formula  symmetry  functional  result  experiment
Ba₃SiO  Imma  hybrid DFT (HSE06)  computed direct gap Eg^dir 0.33 eV; computed E_gap with SO coupling 0.34 eV; computed lowest direct energy gap with spin–orbit effects 0.34 eV  Ba3SiO (orthorhombic inverse perovskite, Pnma): band gap 0.62 eV (ceramic, 300 K, diffuse reflectance)
SrCr10O15  Cmce  r2SCAN+U  computed direct gap Eg^dir 0.30 eV  -